Calculated properties

Q: What does r²SCAN+U give for CrV3O7 (P-1)?
A: The max. atomic moment is 2.39 Bohr magnetons, the magnetic polarization J is 0.74 T and the ferromagnetic stabilization energy relative to the lowest competing magnetic order is 5 meV per magnetic atom.

Q: What does DFT-r2SCAN give for scheelite zirconium germanate?
A: The G-modulus is 98 GPa and the Young's modulus E is 257 GPa.

Q: What does DFT-r2SCAN give for Bi2Fe4O9 (R-3c)?
A: The mean atomic volume is 12 Å³/atom.
Measurements on Bi2Fe4O9 (Pbam) find a volume of 13.34 Å³/atom (diffraction).

Task: estimate the r²SCAN+rVV10 result for La2YRhO6 (Pc).
Answer: calculated minimum direct band gap 1.81 eV